Computed values

When TaVC2 in #166 is calculated with DFT-PBE, the mean density of states in a window of roughly ±0.2 eV centred on EF is 0.415 states/eV per atom and the average vF is 4.846 10⁵ m/s.
When the (110) surface of zincblende Si0.5Ge0.5 (13.7 Å film, hydrogen-capped) is calculated with rSCAN, the conduction band minimum below the vacuum level is 3.50 eV.
When Si incorporated on the Ga sublattice (SiGa) (next to 1 As and 3 Sb) in CuPt-ordered GaAs0.5Sb0.5 (1 in 14) is calculated with DFT (r2SCAN) (remark: doubtful), the mean density of states in a window of roughly ±0.4 eV centred on EF is 0.120 states/eV per atom.
When a neutral vacancy on the Te sublattice (VTe) (site 5 of 6) in InSb3Te6 in #8 (30-atom cell, from the pure elements) is calculated with r2SCAN+D3(BJ), the defect formation enthalpy ΔHf is 1.63 eV.
We ran DFT-PBEsol on Sb incorporated on the Sn sublattice (SbSn) in a sheet of HfSnS2Se2 (25% Sb) and found that its mean density of states in a window of roughly ±0.4 eV centred on EF is 0.147 states/eV per atom.
We ran AM05 on the (11-20) surface of YLuO3 in #194 (7.3 Å film) and found that its conduction band minimum below the vacuum level is 1.27 eV.
When a neutral O vacancy (next to 1 Co, 3 Li and 2 V) in Li3Co2VO6 in C2/m (24-atom cell, from the pure elements) is calculated with DFT-PBEsol, the defect formation enthalpy ΔHf is 4.37 eV.
We ran DFT-PBE on neutral Al on the Mg site (AlMg) in MgAl2 in #139 (27-atom cell) and found that its mean density of states in a window of roughly ±0.4 eV centred on EF is 0.415 states/eV per atom.
When a neutral vacancy on the Ge sublattice (VGe) (next to 1 Ge and 3 Si) in ordered Ge0.375Si0.625 in #35 (32-atom cell, Ge-rich) is calculated with DFT-PBEsol, the defect formation enthalpy ΔHf is 3.12 eV.
When Ge2Si5 in #8 is calculated with hybrid DFT (HSE06) (remark: doubtful: the step to a band edge, which was taken from another method's bands, may not hold here), the calculated widest gap in the density of states around EF is 1.240 eV and the calculated gap between the highest occupied and lowest unoccupied levels is 1.240 eV.
We ran DFT (r2SCAN) on Mn incorporated on the Ti sublattice (MnTi) (next to 5 N) in TiNbCN in #187 (16.7% Mn) and found that its a is 3.625 Å, its lattice constant c is 12.87 Å, its mean dopant–neighbour distance over the 5 closest atoms is 2.054 Å and its volume change per atom is -0.153 %.
Experiment gives CaAl2Si2 (P-3m1) a volume of 21.11 Å³/atom (diffraction). We ran PET-MAD-S 1.6 (machine-learned potential) on CaAl2Si2 in #164 and found that its atomic volume is 21.2 Å3/atom.
When P incorporated on the O sublattice (PO) (site 1 of 2) in ordered Ge0.5Si0.5O2 in #20 (1 in 16) is calculated with DFT-PBE, the substitution energy is 5.06 eV.
When neutral interstitial H (H_i) in ordered Zr0.4Ti0.6N in #166 (40-atom cell) is calculated with DFT-PBEsol, the mean density of states in a window of roughly ±0.4 eV centred on EF is 0.360 states/eV per atom.
We ran SevenNet-0 (machine-learned potential) on Y3Al2InN6 in #156 and found that its compression modulus is 117 GPa.
We ran DFT-PBE on a neutral Sb-on-Ga antisite in GaAl2Sb3 in P3m1 (24-atom cell, from the pure elements) (remark: doubtful) and found that its defect formation enthalpy ΔHf is 1.58 eV.